Calculated properties

crystal & symmetry & case & observed & theory & volume per atom [A^3/atom] \\
\hline
monoclinic N2OZr2 & C2/m & - & - & DFT (r2SCAN) & 12.2 \\
orthorhombic CuInS3Sn & Cmc2_1 & - & - & HSE06+D3 & 20.8 \\
rhombohedral Hg3In2Se6 & R3 & - & - & hybrid DFT (HSE06) & 30.0 \\
rhombohedral ordered Mg0.8Zn0.2Se & R3m & - & - & r2SCAN+rVV10 & 25.3 \\
triclinic C28OY16 & P1 & treated as non-magnetic & - & DFT (r2SCAN) & 14.3 \\
ferberite (FeWO4) & P2/c & - & volume 11.13 Å³/atom (diffraction) & r2SCAN+U & 11.3 \\
tetragonal CuGaS4Sn & I-4 & - & - & DFT (r2SCAN) & 22.0 \\
maleevite (B2BaO8Si2) & - & - & volume 11.57 Å³/atom (diffraction) & DFT (r2SCAN) & 11.7 \\
K2MgSnO4 & I-4 & - & - & DFT (r2SCAN) & 16.8 \\
LuInO3 & P63cm & - & - & r2SCAN+rVV10 & 13.4 \\
TbSe2 & P21/c & - & - & DFT (r2SCAN) & 23.3 \\
trigonal AgS4V2 & P3m1 & - & - & r2SCAN+rVV10 & 17.0 \\
triclinic Cu4Mo5O17 & P-1 & - & volume 12.15 Å³/atom (diffraction) & r2SCAN+U & 12.0 \\
triclinic Cu8HgMn7O16 & P-1 & - & - & r2SCAN+U & 12.0 \\
Zr5AgPb3 & P63/mcm & - & - & DFT (r2SCAN) & 22.4 \\
tetragonal KRu2Sb2 & I4/mmm & - & - & r2SCAN+rVV10 & 23.4 \\